Ta<sub>3</sub>Nb<sub>3</sub>W<sub>4</sub>Mo<sub>4</sub> in Amm2 (Amm2 ordering, 67% unlike pairs) was studied in r2SCAN, where its N(E) within ~0.4 eV of E<sub>F</sub> equals 0.608 states/eV per atom and its energy relative to the Cmmm ordering equals -0.022 meV per atom.
Ca<sub>2</sub>TiRh<sub>3</sub> in R-3m ((11-20) in-plane biaxial strain of +3.6%, no out-of-plane cell relaxation) was studied in PBEsol, where its N(E) within ~0.2 eV of E<sub>F</sub> equals 0.891 states/eV per atom, its elastic strain energy equals 34.56 meV per atom and its mean in-plane stress (negative in compression) equals 8.306 GPa.
HfTi<sub>3</sub>V<sub>8</sub>N<sub>4</sub> in I4mm was studied in PET-OMat-S (machine-learned potential), where its C44 equals 53.15 GPa, its ν<sub>H</sub> equals 0.326, its longitudinal acoustic velocity (polycrystalline average) equals 6.678 km/s, its isotropic aggregate V<sub>S</sub> equals 3.392 km/s and its Θ<sub>D</sub> (elastic) equals 492.7 K.
SnSeTe in P1 was studied in HSE06+D3(BJ), where its calculated smallest direct gap equals 0.708 eV.
Within r2SCAN, Ti<sub>6</sub>TaAl<sub>5</sub> in Cmmm is found to have a calculated density of 5.130 g/cm³, an average nearest-neighbor distance of 2.713 Å, a lattice constant a of 4.510 Å, a lattice constant b of 13.61 Å, a c-axis lattice parameter of 6.362 Å and a ⟨d⟩ from the Ta site to its 14 NNs of 2.923 Å.
Within WC, MgZrCo<sub>2</sub> in Fm-3m is found to have a mean atomic volume of 14.2 Å³ per atom.
perovskite YScO<sub>3</sub> (-3% [001] uniaxial strain, lateral dimensions fixed) was studied in GW (G0W0@r2SCAN), where its calculated smallest direct gap equals 6.988 eV and its median optical transition energy E<sub>med</sub> equals 11.07 eV.
Within PET-OMAD-S (machine-learned potential), alpha-CV<sub>2</sub> (uniaxial strain ε = +1% along [100]) is found to have a mean atomic volume of 10.7 Å³ per atom. Experiment gives unstrained CV2 (Pbcn) a volume of 10.99 Å³/atom (diffraction).
Mn3Co2Pt3Ni4 in P2/m was studied in PET-OMat-S (machine-learned potential), where its formation energy equals -0.12 eV/atom.
Within PBEsol, In3Ga4P6As in R3m is found to have an electron effective mass of 0.07 m0.
Ru6Al4SiGe in C2/m (+0.5% uniaxial strain along [100]) was studied in r2SCAN, where its spectral reflectance at 589 nm equals 24.87 %, its real part of the complex refractive index at 589 nm equals 2.331, its Im(ñ) at 589 nm equals 1.146, its real part of the complex refractive index at 193 nm equals 2.607 and its Im(ñ) at 193 nm equals 1.155.
Ta<sub>3</sub>NbSn<sub>2</sub>O<sub>12</sub> in P1 was studied in MACE-MPA-0 (machine-learned potential), where its formation energy equals -2.64 eV/atom.
Na<sub>2</sub>TiN<sub>2</sub> in P-3m1 (in the unit cell of Cu<sub>2</sub>TiN<sub>2</sub>) was studied in PBEsol (remark: doubtful: the result may have an error that comes from the set-up or the analysis), where its C44 equals 69.18 GPa.
Within LDA, UAu2B2C in I4/mmm is found to have a N(E) within ~0.4 eV of E<sub>F</sub> of 1.161 states/eV per atom and a largest local magnetic moment (spin contribution) of 1.892 μ_B.
Cu<sub>2</sub>CdSnTe<sub>4</sub> in I-42m (uniaxial strain ε = -1.5% along [100]) was studied in r2SCAN, where its mean atomic volume equals 30.1 Å³ per atom.
LaPtGaN in P4/nmm (+2.4% [100] uniaxial strain, lateral dimensions fixed) was studied in PBEsol, where its N(E) within ~0.2 eV of E<sub>F</sub> equals 0.330 states/eV per atom, its elastic strain energy equals 4.831 meV per atom and its σ (uniaxial, tension positive) equals 4.017 GPa.
Within PBEsol, FeMnNi3 in Cmcm (remark: doubtful: the run may have ended in a false, metastable or unconverged electronic or spin state) is found to have a mean atomic volume of 11.1 Å³ per atom.
In7AlN8 in Amm2 was studied in LDA (remark: doubtful: it includes the strain energy of another functional's geometry), where its formation energy equals -0.37 eV/atom.
Within r2SCAN+D3(BJ), TaWSSe<sub>3</sub> in P-3m1 (P = 8 GPa) is found to have a mean atomic volume of 18.4 Å³ per atom.
Within PBEsol, Cu<sub>2</sub>VGaO<sub>4</sub> in P-6m2 (in the unit cell of Cu<sub>2</sub>AlGaO<sub>4</sub>) is found to have a N(E) within ~0.4 eV of E<sub>F</sub> of 0.305 states/eV per atom, a spin polarisation in the vicinity of the Fermi level of 70.18 % and a largest local magnetic moment (spin contribution) of 1.495 μ_B.
Within r2SCAN, a sheet of NbSe2Cl2 (-1% uniaxial strain in its plane, at right angles to a shortest lattice vector) is found to have a VBM depth below vacuum of 5.53 eV.
Within PBEsol, CdHfN<sub>2</sub> in I4<sub>1</sub>/amd (in the unit cell of MgHfN<sub>2</sub>) is found to have a calculated smallest direct gap of 1.900 eV.
Within PBEsol+DMFT, Hf<sub>6</sub>IrCo in I4/mmm is found to have a largest long-lived d-shell local moment in the paramagnetic state of 0.742 μ_B, a largest instantaneous d-shell magnetic moment of 1.548 μ_B and a quasiparticle mass enhancement of 1.431.
AgCu<sub>2</sub>In<sub>5</sub> in Cm was studied in rev-vdW-DF2 (remark: doubtful: it includes the strain energy of another functional's geometry), where its formation energy equals 0.06 eV/atom.
Within LDA+U, RbCrSnSe<sub>4</sub> in P1 (P1 ordering, 67% unlike pairs) (remark: doubtful: it includes the strain energy of another functional's geometry) is found to have an energy relative to the Pm ordering of 1.459 meV per atom.
Within GAM, Co3Rh5 in P4/mmm is found to have a net magnetic moment μ of 1.40 μB per atom.
Within r2SCAN, ZrTi<sub>2</sub>S in Cmcm is found to have a Θ<sub>D</sub> (elastic) of 511.7 K.
Within SevenNet-l3i5 (machine-learned potential), ScPdGa in P6<sub>3</sub>/mmc is found to have a Θ<sub>D</sub> (elastic) of 221.9 K.
Ba2ZrTiN4 in P4mm was studied in PET-MAD-S 1.6 (machine-learned potential), where its B<sub>0</sub> equals 104 GPa.
Within evGW0@r2SCAN, CO<sub>2</sub> in P4<sub>2</sub>/mnm (P = 6 GPa) (remark: doubtful: the step to a band edge, which was taken from another method's bands, may not hold here) is found to have a calculated smallest direct gap of 11.76 eV.
MgMnRh<sub>2</sub> in Fm-3m was studied in LDA (VWN) (remark: not the ground state), where its net magnetic moment μ equals 0.89 μB per atom.
CuInSn in R-3m was studied in HISS+SOC, where its N(E) within ~0.2 eV of E<sub>F</sub> equals 0.351 states/eV per atom.